Simulation summary

According to GFN1-xTB (tight binding), BN (F-43m) (at 1.5 GPa) has an average volume per atom of 5.9 Å^3/atom. As measured, BN (F-43m) at ambient pressure has a volume of 5.91 Å³/atom (diffraction).
According to MACE-MPA-0 (machine-learned potential), Sb3AsS3 (R3m) has an average volume per atom of 30.8 Å^3/atom.
At the r2SCAN+D3(BJ) level, HfTi4S3Se7 (P3m1) shows an average volume per atom of 21.6 Å^3/atom.
According to MACE-MPA-0 (machine-learned potential), HfGe3O8 (Amm2) has an average volume per atom of 11.0 Å^3/atom.
At the SevenNet-0 (machine-learned potential) level, indium gallium oxide (InGaO3) (P6_3/mmc) shows an average volume per atom of 12.0 Å^3/atom. When it is measured, the volume is 11.42 Å³/atom (diffraction).
According to LDA, intermetallic AgCuIn2 (Pmm2) has an average volume per atom of 18.3 Å^3/atom.
According to PET-OMAD-S (machine-learned potential), ordered Hf0.5Ti0.5 (Pm-3m) has an average volume per atom of 18.9 Å^3/atom.
According to PET-MAD-S 1.6 (machine-learned potential), cesium titanium fluoride (Cs3TiF7) (P4/mbm) (+2.4% biaxial strain parallel to (001)) has an average volume per atom of 20.7 Å^3/atom. When unstrained Cs3TiF7 (P4/mbm) is measured, the volume is 20.60 Å³/atom (diffraction).
At the PBE level, NaSi (Pm-3m) shows an average volume per atom of 20.5 Å^3/atom. In experiments on NaSi (C2/c), the volume is 24.23 Å³/atom (293 K, diffraction).
At the MACE-MPA-0 (machine-learned potential) level, ordered Cd0.5Zn0.5Te (R3m) shows an average volume per atom of 33.2 Å^3/atom.
At the PBE level, ordered Mg0.5Zn0.5F2 (I4_1/amd) (P = 5 GPa) shows an average volume per atom of 10.2 Å^3/atom.
According to LDA, rutile germanium dioxide ([001] axis strained uniaxially by +0.75%) has an average volume per atom of 9.1 Å^3/atom. Experiment gives unstrained GeO2 (P42/mnm) a volume of 9.21 Å³/atom (diffraction).
According to PET-MAD-S 1.6 (machine-learned potential), ZrVCSn (Pmm2) has an average volume per atom of 19.0 Å^3/atom.
According to RPBE, fluorite-type CoSi2 (Fm-3m) has an average volume per atom of 13.1 Å^3/atom. As measured, it has a volume of 12.87 Å³/atom (diffraction).
According to PBEsol, ordered In0.5Al0.5Sb (P-4m2) (+2% biaxial strain parallel to (110)) has an average volume per atom of 32.4 Å^3/atom.
At the r2SCAN level, SiGeO4 (I41md) (-1% uniaxial strain along [001]) shows an average volume per atom of 8.5 Å^3/atom.
According to rev-vdW-DF2, chromium platinum selenide (CrPtSe4) (P-3m1) has an average volume per atom of 20.5 Å^3/atom.
At the PBE+SOC level, AlSb (F-43m) shows an average volume per atom of 30.3 Å^3/atom. In the lab, AlSb (F-43m) shows a volume of 28.86 Å³/atom (diffraction).
At the LDA level, α-alane (aluminum hydride) ([0001] axis strained uniaxially by +1%) shows an average volume per atom of 7.8 Å^3/atom. As measured, unstrained AlH3 (Pnnm) has a volume of 9.52 Å³/atom (293 K, diffraction).
According to r2SCAN, yttrium indium aluminum nitride (YIn2AlN4) (I4/mmm) has an average volume per atom of 12.2 Å^3/atom.
According to PBE, thallium copper aluminum oxide (TlCuAl2O4) (P-6m2) has an average volume per atom of 11.8 Å^3/atom.
According to PBE, MgSn2O3 (P3m1) has an average volume per atom of 17.7 Å^3/atom.
At the PBE+D3(BJ) level, ScVAs3I3 (Pm) (+2.4% biaxial strain parallel to (001)) shows an average volume per atom of 28.4 Å^3/atom.
According to SevenNet-0 (machine-learned potential), LaBiAl2O6 (R32) (at 8 GPa) has an average volume per atom of 10.6 Å^3/atom.
At the PET-OMat-S (machine-learned potential) level, Al6P5As (P-4m2) (at 2 GPa) shows an average volume per atom of 20.8 Å^3/atom.
According to GFN1-xTB (tight binding), GaB4N5 (R3m) (-1% biaxial strain parallel to (10-10)) has an average volume per atom of 6.9 Å^3/atom.
At the PBE+D3(BJ) level, HfReS2Se2 (P-6m2) shows an average volume per atom of 20.6 Å^3/atom.
According to PET-OMat-S (machine-learned potential), rocksalt thulium nitride has an average volume per atom of 13.9 Å^3/atom. Experimentally, it has a volume of 13.90 Å³/atom (diffraction).
According to PBE+D3(BJ), magnesium tin oxide (MgSn5O6) (P4mm) (-1.2% biaxial strain parallel to (001)) has an average volume per atom of 17.1 Å^3/atom.
According to r2SCAN, barium strontium titanium oxide (BaSr2Ti3O9) (P-3m1) (+0.5% biaxial strain parallel to (0001)) has an average volume per atom of 12.3 Å^3/atom.
According to PW91, ordered Ge0.25Si0.75O2 (P-4) (+1% biaxial strain parallel to (001)) has an average volume per atom of 14.8 Å^3/atom.
According to r2SCAN, TiSi3O8 (Fmm2) has an average volume per atom of 19.2 Å^3/atom.